Simulation summary

## 2H-PbI2 (P-3m1), -2.4% biaxial strain in the (0001) plane
PBE+D3(BJ) results
hole effective mass mh* harmonically averaged over directions: 0.638 m_e
elastic strain energy: 4.170 meV per atom
average of the two in-plane principal stresses (tension taken as positive): -0.684 GPa

## PtAl3 (P4/mmm, no. 123)
DFT-PBE results
electronic density of states near the Fermi level (within about 0.2 eV): 0.331 states/eV per atom

## Cu2InScO4 (C2/m)
AM05+U results
calculated lowest direct band-gap energy E_dir: 1.889 eV

## SrTl (Pm-3m, no. 221)
PW91 results
average volume per atom: 34 Å3/atom
expt.: volume = 32.58 Å³/atom (diffraction)

## ScInAlN3 (P3m1, no. 156)
DFT (LDA) results
low-frequency dielectric constant: 32

## NiPdIn2 (C2/m, no. 12), lattice parameters set to NiAuIn2 values
DFT-PBEsol results
electronic density of states near the Fermi level (within about 0.4 eV): 0.475 states/eV per atom

## InGa2AlO6 (R3, no. 146), -1% strain applied along the [11-20] axis
DFT-PBEsol results
elastic strain energy: 0.921 meV per atom
uniaxial tensile stress (negative in compression): -2.691 GPa

## ThHg2 (P63/mmc, no. 194), (10-10) biaxial strain, ε = -2.4%
DFT-PBEsol results
remark: doubtful
elastic strain energy: 10.36 meV per atom

## TiFe2C (Fm-3m, no. 225)
DFT-r2SCAN results
remark: doubtful: the gap is so narrow that the bands may be crossed or inverted
calculated energy gap: 0.1 eV

## InAlP2 (Pmn21)
r²SCAN+D4 results
average volume per atom: 23 Å3/atom

## Ge3Si5 (Pm, no. 6), -2.4% strain applied along the [100] axis
Tersoff (force field) results
average volume per atom: 21 Å3/atom

## ScNbTe4 (P-6m2)
PBE+D3(BJ) results
unit-cell edge length a: 3.654 Å
lattice parameter c: 14.01 Å
ρ: 6.644 g/cc
average nearest-neighbor distance: 2.853 Å

## Mn6Ga2CN (P4/mmm, no. 123), -2.25% strain applied along the [001] axis
rSCAN results
calculated energy gap: 0.0 eV

## CoIrRu2CuAl5 (Pm)
revTPSS results
total magnetic moment per atom: 0.0 μB per atom

## cubic BaTiO3 (Pm-3m, no. 221), +2% [111] uniaxial strain, lateral dimensions fixed
DFT-PBEsol results
calculated energy gap: 1.7 eV
expt.: unstrained BaTiO3 (Pm-3m): band gap = 3.41 eV (thermal gap from high-temperature equilibrium conductivity (above 600 C), conductivity minimum vs PO2)

## C54 NbSi2
DFT-PBEsol results
electronic density of states near the Fermi level (within about 0.2 eV): 0.325 states/eV per atom

## Ti4Si3Ge (P2/m)
DFT (LDA) results
remark: doubtful: it includes the strain energy of another functional's geometry
ΔHf: -0.6 eV atom⁻¹

## Al8P3As5 (Amm2, no. 38), lattice parameters set to Ga8P3As5 values
PBEsol+SOC results
calculated energy gap: 1.2 eV

## CrTe2, nanosheet, uniaxial ε = +1.6% along the shortest lattice translation
DFT-PBE results
total magnetic moment per atom: 0.8 μB per atom

## Ti2WAl5 (Pmm2, no. 25), (001) biaxial strain, ε = +2%
PET-OMat-S (machine-learned potential) results
average volume per atom: 16 Å3/atom

## Ga4TeSeS2 (P3m1), +2% uniaxial strain along [1-100]
optB88-vdW results
average volume per atom: 26 Å3/atom

## Ti2VPt (Fm-3m)
DFT-r2SCAN results
average volume per atom: 15 Å3/atom

## La2RuInO6 (I4/m, no. 87)
DFT-PBE results
electronic density of states near the Fermi level (within about 0.2 eV): 0.549 states/eV per atom
spin polarisation near the Fermi level: -99.05 %
largest on-site spin moment: 0.750 μB

## HfZr3C2N2 (Cm), -3% biaxial strain in the (001) plane
PET-OMAD-S (machine-learned potential) results
average volume per atom: 12 Å3/atom